| Formula | Space group | Theory | Result | experimental value |
|---|---|---|---|---|
| BN (boron nitride) | Fmm2, orthorhombic | r²SCAN+rVV10 shifted to the HSE06 gap | refractive index at long wavelengths 1.93; electronic permittivity 3.72; refractive index at 589 nm 1.97; birefringence at long wavelengths 0.380; birefringence at 589 nm 0.411; Abbe number 35 | BN (hexagonal layered (hBN), P63/mmc): size of the birefringence 0.9 (single crystal, at 250 nm, optically negative, imaging spectroscopic ellipsometry); BN (phase not stated): refractive index 2.117 (at 589 nm, 4-coordinate polymorph), electronic permittivity 4.5 (optical dielectric constant) |
| Ca₇NbSi₄O₁₇F | Pc, monoclinic | r2SCAN meta-GGA | field gradient Vzz (Nb) -9.01 ×10²¹ V/m²; field gradient's asymmetry (Nb) 0.65; quadrupole coupling size (Nb) 69.7 MHz; highest NQR line (Nb) 11.2 MHz; field gradient Vzz (F) -1.63 ×10²¹ V/m²; field gradient's asymmetry (F) 0.65 | - |